DFT results

Experiment gives Ba3Si4P6 (P21/m) a volume of 23.99 Å³/atom (diffraction). At the r²SCAN level, Ba<sub>3</sub>Si<sub>4</sub>P<sub>6</sub> (space group P2<sub>1</sub>/m, monoclinic) shows an atomic volume of 24.4 Å3/atom.

At the r²SCAN level, Li<sub>2</sub>CdSi (space group P6<sub>3</sub>/mmc, hexagonal) shows an atomic volume of 17.8 Å3/atom.

Experimentally, TlMo3Te3 (P63/m) has a volume of 25.20 Å³/atom (diffraction). At the PBEsol level, TlMo<sub>3</sub>Te<sub>3</sub> (space group P6<sub>3</sub>/m, hexagonal) shows an atomic volume of 25.0 Å3/atom.

In the lab, Ca2GeO4 (Pnma) shows a volume of 14.46 Å³/atom (295 K, diffraction). At the r²SCAN level, Ca2GeO4 (space group Pnma) shows an atomic volume of 14.4 Å3/atom.

According to r2SCAN+rVV10, Li<sub>2</sub>Ga<sub>7</sub> (space group C2/m, monoclinic) has an atomic volume of 18.6 Å3/atom.

According to r²SCAN, MnCo<sub>5</sub>Ga<sub>2</sub> (space group I4/mmm, tetragonal) has an atomic volume of 11.6 Å3/atom.

According to r²SCAN, MnIr<sub>3</sub>Al<sub>4</sub> (space group Pmmm, orthorhombic) has an atomic volume of 13.5 Å3/atom.

When MoB (I41/amd) is measured, the volume is 10.23 Å³/atom (diffraction). According to r²SCAN, MoB (space group Pmma, orthorhombic) has an atomic volume of 11.3 Å3/atom.

At the r²SCAN level, AgIrTe<sub>4</sub> (space group P2/m, monoclinic) shows an atomic volume of 27.4 Å3/atom.

At the r2SCAN+rVV10 level, K<sub>4</sub>HfSe<sub>4</sub> (space group P4<sub>2</sub>/nmc, tetragonal) shows an atomic volume of 34.0 Å3/atom.

According to r²SCAN, SrMg<sub>5</sub> (space group P6<sub>3</sub>/mmc, hexagonal) has an atomic volume of 28.0 Å3/atom.

At the r²SCAN level, Pd<sub>72</sub>GeSi<sub>23</sub> (space group P1, triclinic) shows an atomic volume of 14.5 Å3/atom.

At the r²SCAN level, FeBi<sub>2</sub> (space group I4/mcm, tetragonal) shows an atomic volume of 23.8 Å3/atom.

According to r²SCAN, La<sub>8</sub>YbHf<sub>15</sub>Ir<sub>16</sub> (space group P-4m2, tetragonal) has an atomic volume of 22.5 Å3/atom.

At the r²SCAN level, Zr<sub>3</sub>BiO (space group Cmcm, orthorhombic) shows an atomic volume of 18.9 Å3/atom.

Experiment gives YbO (Fm-3m) a volume of 14.35 Å³/atom (diffraction). At the r2SCAN0 level, YbO (space group Fm-3m) (no spin) shows an atomic volume of 14.2 Å3/atom.

According to r2SCAN+U, Li4Mo3O8 (space group C2) has an atomic volume of 10.8 Å3/atom.

According to r²SCAN, Sr<sub>2</sub>Mg(AsO<sub>4</sub>)<sub>2</sub> (space group P2<sub>1</sub>/c, monoclinic) has an atomic volume of 14.4 Å3/atom.

In experiments on MgMn2O4 (I41/amd), the volume is 10.88 Å³/atom (diffraction). According to r²SCAN, tetragonal MgMn<sub>2</sub>O<sub>4</sub> has an atomic volume of 10.8 Å3/atom.

According to r²SCAN, NiCu<sub>3</sub>Al<sub>6</sub> (space group P3m1, trigonal) has an atomic volume of 14.2 Å3/atom.

According to r²SCAN, BaSnO<sub>2</sub> (space group C2/c, monoclinic) has an atomic volume of 19.2 Å3/atom.

According to r²SCAN, Ho<sub>3</sub>Co<sub>2</sub>Ge<sub>4</sub> (space group C2/m, monoclinic) has an atomic volume of 18.4 Å3/atom.

According to r²SCAN, Zr<sub>2</sub>MoPd (space group P4/mmm, tetragonal) has an atomic volume of 18.5 Å3/atom.

At the r²SCAN level, CdIn<sub>4</sub>P<sub>4</sub>S (space group R3m, rhombohedral) shows an atomic volume of 25.7 Å3/atom.

According to r2SCAN+rVV10, Ba3ZnB5O10(PO4) (space group Pmn21) has an atomic volume of 12.4 Å3/atom.

At the r2SCAN+rVV10 level, Pd2AuTe6 (space group P-31m) shows an atomic volume of 24.9 Å3/atom.

Experiment gives CuMn2O4 (Fd-3m) a volume of 10.25 Å³/atom (diffraction). At the r²SCAN level, CuMn2O4 (space group I41/amd) shows an atomic volume of 10.2 Å3/atom.

When Y2O3 (Ia-3) is measured, the volume is 14.81 Å³/atom (diffraction). According to HSE06, cubic Y<sub>2</sub>O<sub>3</sub> has an atomic volume of 14.8 Å3/atom.

At the r²SCAN level, Fe7Ni3 (space group P4/mmm) shows an atomic volume of 11.5 Å3/atom.

Experimentally, Al (Fm-3m) has a volume of 16.60 Å³/atom (diffraction). According to r²SCAN, fcc Al has an atomic volume of 15.9 Å3/atom.

At the r2SCAN+rVV10 level, Hg4MnTe4Se (space group I-4) shows an atomic volume of 32.7 Å3/atom.

Measurements on MgS (Fm-3m) find a volume of 17.61 Å³/atom (diffraction). According to r²SCAN, rocksalt MgS has an atomic volume of 17.5 Å3/atom.